{"compound": "SnSi3", "space_group": "Fmm2", "system": "(010) surface, 14.4 Å film, hydrogen-capped", "method": "PBEsol", "E_vac − E_CBM [eV]": 3.95}
{"compound": "jacutingaite Pt2HgSe3", "system": "neutral Se vacancy, 36-atom cell", "method": "LDA", "mean radial displacement of the defect's first coordination shell (positive outward) [angstrom]": -0.126, "maximum displacement of a host atom from its unrelaxed position [angstrom]": 0.221}
{"compound": "orthorhombic Au4Ag(001)", "space_group": "No. 71", "system": "22.1 Å film", "method": "PBE", "E_surf [J/m²]": 0.88}
{"compound": "monoclinic Tl3AsSe2S", "space_group": "No. 8", "method": "PBEsol", "volume [A^3/atom]": 27.1}
{"compound": "tetragonal Mg2PdAg", "space_group": "No. 123", "system": "Pb replacing Ag, 1 in 8", "method": "r²SCAN", "energy of substitution [eV]": 0.32}
{"compound": "orthorhombic TiNiGe2", "space_group": "No. 31", "method": "MACE-MPA-0 (machine-learned potential)", "formation energy per atom [eV atom⁻¹]": -0.34}
{"compound": "TaPbS2", "space_group": "P63/mmc", "system": "neutral Ta interstitial, 32-atom cell, from the pure elements", "method": "PBEsol", "remark": "doubtful", "formation energy E_f [eV]": 2.29}
{"compound": "Ru4GeSi3", "space_group": "R3", "system": "Mn substituting for Ru (next to 1 Ge, 6 Ru and 6 Si), 1 in 16", "method": "PBE", "a-axis lattice constant [angstrom]": 6.705, "unit-cell edge length c [angstrom]": 8.326, "average bond length at the dopant site (13 nearest neighbors) [angstrom]": 2.696, "per-atom volume change ΔV/V0 [%]": -0.695}
{"compound": "monoclinic BiSb3Te6", "space_group": "No. 6", "method": "PET-MAD-S 1.6+D3(BJ) (machine-learned potential)", "remark": "without LO-TO splitting", "top zone-centre optical mode [cm⁻¹]": 174}
{"compound": "Ge4SSe3", "system": "atomically thin sheet", "method": "PBE", "ionization potential [eV]": 4.25}
{"compound": "ZrTiSnSe6", "space_group": "Cm", "system": "sheet, 1 layer", "method": "PBE+D3(BJ)", "ionization potential [eV]": 5.57}
{"compound": "CuPt-ordered InGaP2", "space_group": "R3m", "system": "(11-20) surface, 4.0 Å film", "method": "LDA", "calculated electronic band gap [eV]": 0.56, "experiment": "bulk Ga0.5In0.5P (CuPt-ordered, R3m): band gap = 1.85 eV (298 K, ordered alloy, smallest gap observed)"}
{"compound": "rhombohedral NbW3S4Se4", "space_group": "No. 160", "system": "atomically thin sheet, 2 layers", "method": "LDA", "density of states within about 0.2 eV of the Fermi energy [states/eV per atom]": 0.385}
{"compound": "rock salt calcium monoselenide(001)", "system": "11.8 Å film", "method": "r²SCAN", "E_vac − E_CBM [eV]": 2.41, "experiment": "CaSe (Fm-3m): electron affinity = 2.32 eV (temperature dependence of conductivity and thermionic emission)"}
{"compound": "Ca2HgSn", "space_group": "I4/mmm", "method": "PBE", "a-axis lattice constant [angstrom]": 5.461, "unit-cell edge length c [angstrom]": 7.642, "calculated density [g/cm^3]": 5.821, "mean nearest-neighbor separation [angstrom]": 3.332, "mean bond length at the Ca site for 8-fold coordination [angstrom]": 3.332}
{"compound": "cubic Ba2TiPbO6", "space_group": "No. 225", "system": "Rb replacing Ba, 1 in 6", "method": "PBEsol", "remark": "doubtful", "net spin magnetic moment per cell [μ_B]": 0.285, "largest atomic spin magnetic moment [μ_B]": 0.021}
{"compound": "trigonal CaMn2PAs", "space_group": "No. 156", "system": "Cd replacing Ca, 1 in 6", "method": "LDA", "a-axis lattice constant [angstrom]": 3.718, "unit-cell edge length c [angstrom]": 6.741, "average bond length at the dopant site (6 nearest neighbors) [angstrom]": 2.803, "per-atom volume change ΔV/V0 [%]": -1.474}
{"compound": "cubic La3Ga(111)", "space_group": "No. 221", "system": "8.6 Å film", "method": "LDA (VWN)", "density of states within about 0.2 eV of the Fermi energy [states/eV per atom]": 1.344}
{"compound": "ε-gallium monoselenide", "system": "atomically thin sheet, 2 layers", "method": "HSE06@PBE", "ionization potential [eV]": 5.82, "experiment": "GaSe (P-6m2): ionisation energy = 5.4 eV (ultraviolet photoemission in ultrahigh vacuum)"}
{"compound": "D022 vanadium trialuminide(100)", "space_group": "No. 139", "system": "5.7 Å film", "method": "PBE", "mean nearest-neighbor separation [angstrom]": 2.665, "separation of the film's two opposite outermost atomic planes [angstrom]": 3.911, "shortest interatomic contact [angstrom]": 2.591}
{"compound": "KNaF2", "space_group": "R-3m", "system": "(11-20) surface, 8.7 Å film", "method": "HSE06@PBE", "calculated minimum vertical band gap [eV]": 6.757}
{"compound": "hexagonal Mg3ZnS4(11-20)", "space_group": "No. 187", "system": "10.6 Å film", "method": "PBE+D3(BJ)", "remark": "doubtful: it includes the strain energy of another functional's geometry", "E_surf [J/m²]": 0.74}
{"compound": "tetragonal SnPbO2", "space_group": "No. 129", "method": "rev-vdW-DF2", "a-axis lattice constant [angstrom]": 3.928, "unit-cell edge length c [angstrom]": 10.01}
{"compound": "trigonal TaW2MoN4", "space_group": "No. 156", "system": "neutral W antisite on the Mo site, 32-atom cell", "method": "revPBE", "density of states within about 0.4 eV of the Fermi energy [states/eV per atom]": 0.346}
{"compound": "monoclinic Mg3Zn2O5", "space_group": "No. 12", "system": "Cu replacing Zn, 1 in 6", "method": "PBE", "net spin magnetic moment per cell [μ_B]": 0.999, "largest atomic spin magnetic moment [μ_B]": 0.587}
{"compound": "RuNi", "system": "(101) surface slab, about 8 Å thick ({111} on the underlying cubic axes)", "method": "PBE+SOC", "work function φ [eV]": 4.86}
{"compound": "triclinic CdHg7Zn2Te10", "space_group": "No. 1", "method": "PBEsol", "formation energy per atom [eV atom⁻¹]": -0.21}
{"compound": "tetragonal Sr2TiSnO6(100)", "space_group": "No. 87", "system": "8.5 Å film", "method": "PBE", "ionization potential [eV]": 6.09}
{"compound": "rhombohedral Li2BiNbO6(11-20)", "space_group": "No. 148", "system": "10.5 Å film", "method": "BLYP", "ionization potential [eV]": 6.91}
{"compound": "orthorhombic Pt2GeSi(100)", "space_group": "No. 31", "system": "3.6 Å film", "method": "LDA", "density of states within about 0.2 eV of the Fermi energy [states/eV per atom]": 0.585}
{"compound": "GeSi3", "space_group": "R3m", "system": "(11-20) surface, 3.9 Å film, hydrogen-capped", "method": "PW91", "remark": "doubtful: it includes the strain energy of another functional's geometry", "surface energy referenced to the bulk and molecular H2 [J/m²]": 0.153}
{"compound": "orthorhombic CdZnTe2(100)", "space_group": "No. 31", "system": "4.5 Å film", "method": "PET-MAD-S 1.6+D3(BJ) (machine-learned potential)", "E_surf [J/m²]": 0.34}